Calculated properties

GGA-PBE gives the (001) surface plane of FeSb2 (iron diantimonide) (No. 58) (7.8 Å thick film) (remark: doubtful) a work function of 4.04 eV.

GGA-PBEsol predicts that the (11-20) surface of GeS (R3m) (9.4 Å film) has a surface energy γ of 0.36 J m-2.

HSE gives the In3PAs2 (100) surface (No. 44) (8.5 Å thick film) an electron affinity χ of 3.68 eV.

DFT-LDA predicts that a sheet of Bi3SbTe6 (Pm) (1 layer) has an electron affinity χ of 3.88 eV.

PBE+D3(BJ) gives a neutral Cd vacancy (site 4 of 4) in MgCd4STe4 (Cm) (30-atom cell) (remark: doubtful) a cell spin magnetic moment of 0.343 Bohr magnetons and a max. atomic spin moment ms of 0.060 Bohr magnetons.

r²SCAN+rVV10 gives GeSb2SeTe3 (No. 160) a hole conductivity effective mass (directional harmonic mean) of 0.090 m_0.

PET-MAD-S 1.6 (machine-learned potential) gives GaAlN2 (No. 156) a cell volume per atom of 10.9 A^3/atom.

GGA-PBE gives the (11-20) surface of WSiC2 (P3m1) (7.8 Å film) a work function of 4.55 eV.

revPBE+SOC predicts that Ti_Sn in AgSnSe2 (silver tin diselenide) (No. 166) (x_Ti = 25%) has a DOS within ~0.4 eV of EF of 0.302 states/eV per atom.

In experiments on MgSiO3 (Pbca), the volume is 10.42 Å³/atom (diffraction). GGA-PBEsol predicts that high-temperature clinoenstatite (magnesium metasilicate) has a cell volume per atom of 10.8 A^3/atom.

In experiments on undoped MgO (Fm-3m), the band gap is 7.8 eV (direct). WC gives V_Mg× in MgO (magnesium oxide) (calculated in a cell of 32 atoms) (remark: doubtful: the moment doesn't fit the electron count, so bands are partly filled on this k-mesh) a calculated widest band gap in the vicinity of the Fermi level of 4.871 eV and a calculated energy separation between the highest filled and lowest empty states of 0.000 eV.

DFT-LDA gives Fe2CoNiB2 (No. 42) a cell volume per atom of 8.2 A^3/atom.

HSE06@PBE gives a (10-10) film of LiCl (about 14 Å thick, with F for the outermost Cl) a calculated band gap of 6.99 eV.

MACE-MPA-0 (machine-learned potential) gives the B2 cesium iodide (110) surface (6.6 Å thick film) a surface energy γ of 0.14 J m-2.

r²SCAN+D4 predicts that AuBi2 (No. 225) has an average Fermi velocity of 13.16 10⁵ m/s.

PBE+D3(BJ) gives a sheet of Sn2GeSe6 an electron affinity χ of 5.47 eV.

AM05 predicts that the (100) surface of TiFe3Co2 (Cmmm) (8.0 Å film) (remark: doubtful: it includes the strain energy of another functional's geometry) has a surface energy γ of 2.81 J m-2.

In experiments on InSb (F-43m), the volume is 33.98 Å³/atom (diffraction). SevenNet-0 (machine-learned potential) predicts that InSb (indium antimonide) has a cell volume per atom of 36.5 A^3/atom.

rev-vdW-DF2 gives ZrSnSe4 (P2/m) a DOS within ~0.2 eV of EF of 0.242 states/eV per atom.

HSEsol gives the SnGe5 (110) surface (No. 12) (film thickness: 7.9 Å, termination: H) a calculated band gap of 1.93 eV.

GGA-PBE predicts that Cu_Li in LiAg2 (No. 164) (1 of 9 replaced) has a unit-cell edge length a of 2.923 Å, a cell length c of 6.845 Å, an average distance from the impurity site to the 12 nearest atoms of 2.805 Å and a change in cell volume per atom of -0.668 %.

PW91 predicts that the PtNiSi2 (010) surface (No. 31) (5.4 Å thick film) (remark: doubtful: it includes the strain energy of another functional's geometry) has a surface energy γ of 1.69 J m-2.

r²SCAN gives ZrSi2-type hafnium disilicide a DOS within ~0.4 eV of EF of 0.253 states/eV per atom.

PBEsol+D3(BJ) gives the Ga2PAs (11-20) surface (No. 156) (3.9 Å thick film) an electron affinity χ of 3.70 eV.